DFT results

Ca9Zr5Sn4N18 (No. 12)
functional: r²SCAN+rVV10
cell volume per atom: 13.1 Å3/atom

Hf3Al3C5 (No. 160)
functional: DFT-r2SCAN
cell volume per atom: 11.9 Å3/atom

Al8C5S2 (No. 164)
functional: rev-vdW-DF2
cell volume per atom: 13.6 Å3/atom

BiCoO(PO4) (No. 14)
functional: r²SCAN+U
cell volume per atom: 12.8 Å3/atom
experiment: volume 12.71 Å³/atom (293 K, diffraction)

LuSbTe3 (No. 166)
functional: r²SCAN+rVV10
cell volume per atom: 33.0 Å3/atom

TiNbVO6 (Pc)
functional: DFT-r2SCAN
cell volume per atom: 10.8 Å3/atom

YWN3 (No. 62)
functional: DFT-r2SCAN
cell volume per atom: 14.8 Å3/atom

Ta2MoCN2 (No. 156)
functional: DFT-PBEsol
cell volume per atom: 10.5 Å3/atom

TlBaVO4 (No. 62)
functional: DFT-r2SCAN
cell volume per atom: 17.4 Å3/atom
experiment: volume 17.25 Å³/atom (diffraction)

In3Te4 (No. 166)
functional: optB86b-vdW
cell volume per atom: 35.6 Å3/atom

η-AlF3
functional: DFT-r2SCAN
cell volume per atom: 14.0 Å3/atom
experiment: AlF3 (R-3c): volume 10.92 Å³/atom (diffraction)

Zr2VCo (No. 62)
functional: DFT-r2SCAN
cell volume per atom: 17.7 Å3/atom

Bi2Nb10O7 (No. 139)
functional: DFT-r2SCAN
cell volume per atom: 14.8 Å3/atom

Gd2FeOsB4 (No. 11)
functional: DFT-r2SCAN
cell volume per atom: 12.4 Å3/atom

ordered Cd0.5Zn0.5Se0.5S0.5 (No. 160)
functional: DFT-r2SCAN
cell volume per atom: 24.0 Å3/atom

Bi6MoO12 (No. 148)
functional: DFT-r2SCAN
cell volume per atom: 15.4 Å3/atom

KBaPb2Hf2TiTaS12 (No. 6)
functional: DFT-r2SCAN
cell volume per atom: 23.5 Å3/atom

Fe3Rh (No. 139)
functional: revTPSS
cell volume per atom: 11.8 Å3/atom

ordered In1.2Ga0.8Te5 (No. 12)
functional: r²SCAN+rVV10
cell volume per atom: 33.7 Å3/atom

KBa2Ti2H3O4 (No. 139)
functional: DFT-r2SCAN
cell volume per atom: 14.7 Å3/atom

W3Re2C2N (No. 187)
functional: DFT-PBEsol
cell volume per atom: 11.3 Å3/atom

Mg7AlTi16O32 (No. 215)
functional: DFT-r2SCAN
cell volume per atom: 10.8 Å3/atom

K2Ge2O3 (No. 199)
functional: DFT-r2SCAN
cell volume per atom: 18.4 Å3/atom

Nb2CuZn3Ga2 (No. 69)
functional: DFT-r2SCAN
cell volume per atom: 14.7 Å3/atom

Nb2VO6 (No. 136)
functional: DFT-r2SCAN
cell volume per atom: 11.4 Å3/atom

Na2BaNb4O8 (No. 194)
functional: r²SCAN+rVV10
cell volume per atom: 12.9 Å3/atom

MgIn4P4Te (P1)
functional: r²SCAN+rVV10
cell volume per atom: 26.9 Å3/atom

Sc2GaGeO2 (P4/mmm)
functional: DFT-PBEsol
cell volume per atom: 15.5 Å3/atom

GeClF (No. 62)
functional: r²SCAN+D4
cell volume per atom: 20.9 Å3/atom

SiO(SeO3) (No. 12)
functional: r²SCAN+rVV10
cell volume per atom: 14.6 Å3/atom

MgPtO2 (C2/m)
functional: DFT-HSE06
cell volume per atom: 11.0 Å3/atom

Sc3Se4 (No. 12)
functional: DFT-r2SCAN
cell volume per atom: 22.9 Å3/atom